First-principles data

Within HSE06@PBE, ordered Ba0.5Ca1.5AlNbO6 (space group I4mm, tetragonal) is found to have a theoretical VBM–CBM gap of 2.98 eV.
BN (space group P63/mmc) (+2% biaxial strain in the (0001) plane) was studied in rVV10, where its mean atomic volume equals 9.6 Å³/atom. In the lab, unstrained BN (P63/mmc) shows a volume of 9.04 Å³/atom (diffraction).
hexagonal TiBaO3 was studied in GGA-PBEsol, where its unit-cell parameter a equals 5.689 angstrom, its lattice constant c equals 13.88 angstrom, its mass density equals 5.970 g/cm^3, its average nearest-neighbour interatomic distance equals 2.128 angstrom and its shortest Ti nearest-neighbor distance equals 1.942 angstrom. In the lab, it shows a = 5.73, c = 14.01 Å (hexagonal) and a density of 5.806 g/cm³ (hexagonal).
Within r²SCAN, spinel CdAl2O4 (space group Fd-3m) is found to have a theoretical lowest direct bandgap of 3.409 eV.